According to WC, the mercury bismuth oxide HgBiO₂ (space group P6₃/mmc, #194) has a computed energy band gap of 0.00 eV. According to PBE+rVV10L, the cerium nickel silicide CeNiSi₂ (space group Cmcm, #63) has a computed energy band gap of 0.00 eV. Experiment gives it a band gap of 0 eV (a metal, no gap). At the r2SCAN+rVV10 level, Al4PAsSb2 (space group Cm) shows a computed energy band gap of 1.13 eV. According to GLLB-SC, Ge2STe (space group Cm) (-1.5% biaxial strain in the (100) plane) has a computed energy band gap of 0.65 eV. At the HSEsol level, matlockite-type BaFI (space group P4/nmm) (-1.5% uniaxial strain along [110]) shows a computed energy band gap of 5.02 eV. According to WC, the lead cadmium selenide PbCd₄Se₅ (space group Imm2, #44) ((010)-plane biaxial strain: +1.5%, cell clamped out of plane) has a computed energy band gap of 1.10 eV. At the MS2 level, WMoSe4 (space group Pm) shows a computed energy band gap of 0.00 eV. Experimentally, Mo0.5W0.5Se2 (monolayer, P63/mmc) has an optical gap of 1.57 eV (monolayer, 300 K, photoluminescence). At the rSCAN level, K₃ClBr₂ (space group P6̄m2, #187) (P6̄m2 site ordering, fraction of unlike pairs = 38%) shows a computed energy band gap of 4.92 eV. According to HSE06@PBE, the strontium bismuth niobium oxide Sr₂BiNbO₆ (space group I4/m, #87) (external pressure of 5 GPa) has a computed energy band gap of 3.35 eV. According to HSE06@PBE, ordered AlSe₀.₅S₀.₅ (space group P6̄m2, #187) (biaxially strained by +0.8% in the (0001) plane) has a computed energy band gap of 1.89 eV. At the LDA level, PtSiCSn (space group P3m1, #156) (biaxially strained by +1.5% in the (0001) plane) shows a computed energy band gap of 0.00 eV. According to r²SCAN, MgZnAsCl (space group P3m1, #156) (external pressure of 3 GPa) has a computed energy band gap of 0.00 eV.